crystal & symmetry & system & measured & functional & remark & result \\
\hline
Mn2FeCo5B4 & Cm, No. 8 & neutral antisite Mn on the Co sublattice (MnCo) (site 4 of 5), 36 atoms per supercell & - & DFT-HSE06 & - & near-Fermi-level density of states (DOS, window half-width ≈ 0.4 eV) 0.203 states/eV per atom; spin polarization near EF -14.94 %; net spin magnetic moment per cell 49.75 μ_B; maximum local spin moment 3.204 μ_B \\
Chevrel-phase YMo6S8 & R-3 & neutral S vacancy (next to 4 Mo), 30-atom cell & - & DFT-PBEsol & - & near-Fermi-level density of states (DOS, window half-width ≈ 0.4 eV) 0.387 states/eV per atom \\
Pt6Ni5Si & C2/m, No. 12 & Ag substituting for Ni (AgNi) (site 3 of 3), sublattice concentration 1/15 & - & DFT-PBEsol & doubtful & near-Fermi-level density of states (DOS, window half-width ≈ 0.4 eV) 1.275 states/eV per atom; net spin magnetic moment per cell 10.91 μ_B \\
L12 Ni3Al & - & - & ordered moment = 0.075 μB (cubic Cu3Au type (L1_2), for Ni, magnetisation) & DFT-PBEsol & - & near-Fermi-level density of states (DOS, window half-width ≈ 0.4 eV) 0.964 states/eV per atom; spin polarization near EF -23.75 %; maximum local spin moment 0.240 μ_B \\
Ag3AsO4 & P-43n, No. 218 & Ni substituting for As (NiAs), sublattice concentration 1/4 & - & DFT-HSE06 & - & near-Fermi-level density of states (DOS, window half-width ≈ 0.4 eV) 0.180 states/eV per atom; spin polarization near EF -95.81 %; net spin magnetic moment per cell 5 μ_B; maximum local spin moment 2.007 μ_B \\
AgSnBi & R-3m, No. 166 & neutral antisite Ag on the Sn sublattice (AgSn), 24 atoms per supercell & - & DFT-PBEsol & - & near-Fermi-level density of states (DOS, window half-width ≈ 0.4 eV) 0.273 states/eV per atom \\
Sn3CuO4 & - & 2D sheet & - & DFT-r2SCAN & - & near-Fermi-level density of states (DOS, window half-width ≈ 0.4 eV) 0.112 states/eV per atom \\
AuInO2 & R-3m & neutral In-on-Au antisite, 28-atom cell & - & DFT-r2SCAN & - & near-Fermi-level density of states (DOS, window half-width ≈ 0.4 eV) 0.055 states/eV per atom \\
Sn8Bi2AsP3 & Pm & - & - & DFT-PBEsol & - & near-Fermi-level density of states (DOS, window half-width ≈ 0.4 eV) 0.414 states/eV per atom; mixing energy relative to Sn4BiP2 and Sn4BiAs2 in the R-3m structure 1.919 meV atom⁻¹ \\
AgSbH5F & I4mm, No. 107 & - & - & DFT-r2SCAN & - & near-Fermi-level density of states (DOS, window half-width ≈ 0.4 eV) 0.068 states/eV per atom \\
A15 Nb3Ge & Pm-3n, No. 223 & Li substituting for Nb (LiNb), sublattice concentration 1/24 & - & SOGGA & - & near-Fermi-level density of states (DOS, window half-width ≈ 0.4 eV) 0.924 states/eV per atom \\
PtNiCuAl & Pmmm, No. 47 & neutral interstitial H (H_{i}), 32 atoms per supercell & - & DFT-PBEsol & - & near-Fermi-level density of states (DOS, window half-width ≈ 0.4 eV) 0.272 states/eV per atom \\